| formula | symmetry | case | expt. | method | remark | result |
|---|---|---|---|---|---|---|
| BiSb3Se2Te4 | - | sheet | - | HSEsol | - | computed widest gap near the Fermi level 0.987 eV; computed gap between filled and empty levels 0.987 eV |
| theta-Al2Cu (100) | - | 8.9-Å-thick slab | - | AM05 | - | density of states within about 0.2 eV of the Fermi level 0.398 states/eV per atom |
| SnSi5C6 | P31m | - | - | PBE | - | lattice constant a 5.500 Å; lattice constant c 5.208 Å; density 4.030 g/cm³; mean distance to the nearest neighbour 1.918 Å; shortest distance between two atoms 1.871 Å |
| tetragonal barium iron arsenide | - | V_Ba⁰ defect, 25-atom host supercell | - | PBE | doubtful | density of states within about 0.4 eV of the Fermi level 0.872 states/eV per atom |
| ordered YCI0.5Br0.5 | - | 2D sheet | - | PBE | - | mean distance to the nearest neighbour 2.221 Å; height between the outermost atoms 7.100 Å; lattice constant a 3.853 Å; lattice constant b 7.154 Å; mean distance from Br to its 3 nearest neighbours 2.953 Å; mean distance from I to its 3 nearest neighbours 3.150 Å |
| IrPtSi2 | Pmn21 | - | - | PET-OMat-S (machine-learned potential) | - | shear modulus (Hill average) 95.96 GPa; Young's modulus (Hill average) 248.6 GPa; Poisson's ratio (Hill average) 0.295; longitudinal speed of sound in a polycrystal 5.168 km/s; transverse speed of sound in a polycrystal 2.786 km/s; elastic Debye temperature 376.4 K |
| ordered Ge0.5Si0.5O2 | Pmn21 | - | - | LDA | doubtful: it includes the strain energy of another functional's geometry | formation energy -2.60 eV per atom |
| InGa2As3 (100) | Imm2 | 10.2-Å-thick slab | - | r2SCAN+D3(BJ)-ATM | - | electron affinity 4.02 eV |
| SrAlInS4 | Ama2 | - | - | r²SCAN | doubtful: it includes the strain energy of another functional's geometry | energy of mixing from SrIn2S4 and SrAl2S4 in the Cccm structure 7.278 meV/atom |
| Si2CGe | P63mc | (11-20) surface, 8.6 Å film | - | PBE | doubtful: it includes the strain energy of another functional's geometry | surface energy 0.19 J/m² |
| Sn2GeSiO8 | Cmm2 | neutral Sn vacancy (site 1 of 2), 24-atom cell, from the pure elements | - | LDA | - | formation energy 11.35 eV |
| stannite CZGeS | - | V_Zn⁰ defect, 32-atom host supercell | - | PBEsol | - | mean outward shift of the defect site's first shell of neighbours -0.142 Å; largest shift of a host atom 0.147 Å |
| ordered In0.25Ga0.25Al0.5Sb0.5As0.5 | Pm | - | - | r²SCAN | - | electron effective mass 0.08 electron masses |
| SnHf3O8 | C2/m | - | - | PBE | - | mean distance from Hf to its 6 nearest neighbours 2.098 Å |
| Ba2ZnTeO6 | Fm-3m | - | - | PBEsol | - | lattice constant a 8.142 Å |
| NbWTe2S2 | - | 2D sheet | - | PBEsol | - | formation energy -0.62 eV per atom |
| molybdic anhydride | P6/mmm | - | MoO3 (Pnma): volume = 12.69 Å³/atom (diffraction) | PET-MAD-S 1.6 (machine-learned potential) | - | volume 14.9 Å³ per atom |
| BaMg2Tl (110) | Fm-3m | 5.4-Å-thick slab | - | PBEsol | - | mean distance to the nearest neighbour 3.179 Å; distance between the film's outermost nuclei 4.578 Å; shortest distance between two atoms 3.040 Å |
| In3GaAl4 | Pm | - | - | LDA | doubtful: it includes the strain energy of another functional's geometry | energy of mixing from GaAl and InAl in the Pm structure 8.232 meV/atom |
| Ga2CO | R3m | (11-20) surface, 8.2 Å film | - | SevenNet-l3i5 (machine-learned potential) | - | surface energy 1.16 J/m² |
| rock salt scandium monophosphide | - | - | a = 5.313 Å (NaCl type, powder) | PBEsol | - | lattice constant a 5.246 Å |
| In2AlAs3 | P3m1 | - | - | PBE | - | formation energy -0.30 eV per atom |
| Hf2CuAl3 | Cm | V_Al⁰ defect (next to 2 Al and 1 Cu), 36 atoms per supercell, pure elements as reference | - | PET-OMat-S (machine-learned potential) | - | formation energy 2.13 eV |
| C40 tantalum disilicide (0001) | P6422 | 6.6-Å-thick slab | bulk TaSi2 (P6222): band gap = 0 eV (a metal, no gap) | vdW-DF-cx | - | computed band gap 0.00 eV |
| Y2PCl3 | P4/mmm | S_P defect, substituted fraction x = 1/4 | - | r²SCAN | - | density of states within about 0.4 eV of the Fermi level 0.091 states/eV per atom |
| 2H-zinc monosulfide (11-20) | - | 5.7-Å-thick slab | ZnS (phase not stated): ionisation energy = 7.5 eV (photothreshold) | PBE+D3 | - | ionization energy 6.25 eV |
| TiNbMo2 | C2/m | C_i⁰ defect, 32 atoms per supercell, pure elements as reference | - | PBE | - | formation energy -0.25 eV |
| Ti3CuAl2 (001) | P2/m | 13.6-Å-thick slab | - | LDA | - | density of states within about 0.2 eV of the Fermi level 1.256 states/eV per atom; largest spin moment on one atom 0.001 μB |
| β-trisilicon tetranitride (0001) | - | 4.4-Å-thick slab | Si3N4 (amorphous): electron affinity = 2 eV | PBE0@PBE | - | electron affinity 3.79 eV |
| ordered In0.5Ga0.5Se | P3m1 | 2D sheet, 3 layers thick | - | PBE0@PBE | doubtful | electron affinity 4.32 eV |
| delta-Pd2Al3 (0001) | - | 20.9-Å-thick slab | - | PBE | - | surface energy 1.42 J/m² |
| ordered Ba0.5Sr0.5ZrO3 | Fm-3m | - | - | MACE-MPA-0 (machine-learned potential) | - | bulk modulus 153 GPa |